PdAgGa2 [P21/m]
functional: r2SCAN meta-GGA
volume: 16.6 Å³ per atom

MgB2C2 [Cmce]
functional: HSE06 hybrid DFT
calculated least direct gap: 2.00 eV

MoAl4C3 [P63/mmc]
functional: r2SCAN meta-GGA
remark: the magnetic order is undecided
largest atomic moment: 0.25 μB
magnetisation: 0.07 T
size of the spin polarisation at Fermi level: 65 %
lead of parallel spins over the best other order: 0.0 meV per magnetic atom

Li3ScNi2 [P3m1]
functional: r2SCAN meta-GGA
density: 3.00 g/cm³
energy above competing phases: 25 meV/atom
cohesive energy: 3.23 eV/atom
states at Fermi level: 0.56 per eV per atom

ZnFeVO5 [C2/c]
functional: r²SCAN+U
shear modulus: 50 GPa
Young's modulus: 132 GPa

AgZnAs [F-43m]
functional: r²SCAN+rVV10
formation energy: 0.03 eV per atom

ScTeI7 [P21/c]
functional: r²SCAN+rVV10
net magnetic moment: 0.00 μB per atom

Al3Si4Sb3 [P3]
functional: r²SCAN+rVV10
density: 3.64 g/cm³
cohesive energy: 3.95 eV/atom

GaMoSbSe5 [P-1], no spin
functional: r²SCAN+rVV10
formation energy: -0.56 eV per atom

CaCu3O4 [Pm-3n]
functional: r²SCAN+U
remark: not an altermagnet
spin polarisation of a current along its best direction: 0.00 %
largest altermagnetic splitting: 0.00 eV
mean altermagnetic splitting: 0.000 eV

LiAl(CO3)2·10H2O [P-1]
functional: r²SCAN+rVV10
bulk modulus: 21 GPa

MgAl2S4 [Fd-3m]
functional: HSE06 hybrid DFT
calculated least direct gap: 3.53 eV
observed: MgAl2S4 (Pnma): band gap = 4.33 eV (single crystal, 13 K, optical absorption)

Sm5Ni3C [Cmcm]
functional: r2SCAN meta-GGA
remark: 4f moments left out; the magnetic order is undecided
net magnetic moment: 0.01 μB per atom

Zr3B2P8O24F10 [P-1], (10-1) facet
functional: r²SCAN+rVV10
surface energy: 0.13 J/m²

In2RuSe4 [Imma]
functional: the learned potential PET-MAD, at its own relaxed structure and not DFT's
volume in a learned potential, at its own relaxed structure: 24.36 Å³ per atom
formation energy in a learned potential, at its own relaxed structures: -0.531 eV per atom
energy above rivals in a learned potential, at its own relaxed structures: 90 meV per atom

Rb3AuO [Pnma], (102) surface
functional: r2SCAN meta-GGA
remark: may be polar
surface energy: 0.25 J/m²

GaGeSb [P-3m1]
functional: r²SCAN+rVV10
calculated band gap: 0.00 eV

Cs3Li2Al3TiF18 [R3m], start: r²SCAN
functional: GW (G0W0 from r²SCAN)
calculated band gap: 9.98 eV

FeIr [R-3m]
functional: r2SCAN meta-GGA
net magnetic moment: 0.00 μB per atom

Mn4AlB5O12Te [I-4]
functional: r²SCAN+U
largest atomic moment: 4.10 μB
magnetisation: 0.00 T
lead of parallel spins over the best other order: -19.4 meV per magnetic atom

Bi2PdHfO6 [Pc]
functional: r²SCAN+rVV10
density: 9.41 g/cm³
energy above competing phases: 53 meV/atom
cohesive energy: 5.24 eV/atom

NaSr3Nb6W3Te3O36 [P-3m1]
functional: r2SCAN meta-GGA
net magnetic moment: 0.00 μB per atom

Ti4VMoC3N3 [R3m]
functional: r2SCAN meta-GGA
net magnetic moment: 0.00 μB per atom

Cr6TeO12 [R-3]
functional: r2SCAN meta-GGA
largest atomic moment: 2.20 μB
magnetisation: 0.84 T
size of the spin polarisation at Fermi level: 100 %
lead of parallel spins over the best other order: 30 meV per magnetic atom